{"formula": "BiAs3O9", "sg": "P-3m1", "xc": "r2SCAN", "formation enthalpy [eV atom⁻¹]": -1.3}
{"formula": "ScNiC2", "sg": "No. 38", "xc": "r2SCAN", "formation enthalpy [eV atom⁻¹]": -0.4}
{"formula": "(C3AsN3BrF7)(C3AsN3F8)3", "sg": "P1", "xc": "HSE06+D3", "formation enthalpy [eV atom⁻¹]": -1.2}
{"formula": "Se10O19", "sg": "Pmc21", "xc": "r2SCAN+rVV10", "formation enthalpy [eV atom⁻¹]": -0.7}
{"formula": "La2PdGa", "sg": "No. 51", "xc": "r2SCAN", "formation enthalpy [eV atom⁻¹]": -0.7}
{"formula": "ordered Mg0.5Zn0.5Te", "sg": "No. 156", "xc": "optB86b-vdW", "formation enthalpy [eV atom⁻¹]": -0.6}
{"formula": "AlCrO3", "sg": "R32", "xc": "HSE06", "formation enthalpy [eV atom⁻¹]": -2.7}
{"formula": "Hg3BeS4", "sg": "No. 121", "xc": "r2SCAN", "formation enthalpy [eV atom⁻¹]": -0.4}
{"formula": "B2 HfCo", "sg": "Pm-3m", "xc": "r2SCAN", "formation enthalpy [eV atom⁻¹]": -0.4, "experiment": "formation enthalpy = -95 kJ/mol (experimental value quoted from Guo and Kleppa)"}
{"formula": "Ba2Si2Te", "sg": "No. 122", "xc": "r2SCAN+rVV10", "formation enthalpy [eV atom⁻¹]": -0.9}
{"formula": "Hf3AgTe", "sg": "No. 129", "xc": "r2SCAN+rVV10", "formation enthalpy [eV atom⁻¹]": -0.3}
{"formula": "Ti6ON", "sg": "No. 163", "xc": "r2SCAN", "formation enthalpy [eV atom⁻¹]": -1.3}
{"formula": "LaY2S4", "sg": "No. 166", "xc": "r2SCAN+rVV10", "formation enthalpy [eV atom⁻¹]": -2.3}
{"formula": "half-Heusler MnPtSb", "xc": "r2SCAN", "formation enthalpy [eV atom⁻¹]": -0.6}
{"formula": "BaMg30B42", "sg": "No. 157", "xc": "r2SCAN", "formation enthalpy [eV atom⁻¹]": -0.1}
{"formula": "Cu2Se", "sg": "P-1", "xc": "r2SCAN", "formation enthalpy [eV atom⁻¹]": -0.1, "experiment": "Cu2Se (α): formation enthalpy = -59.3 kJ/mol (298.15 K, direct synthesis calorimetry)"}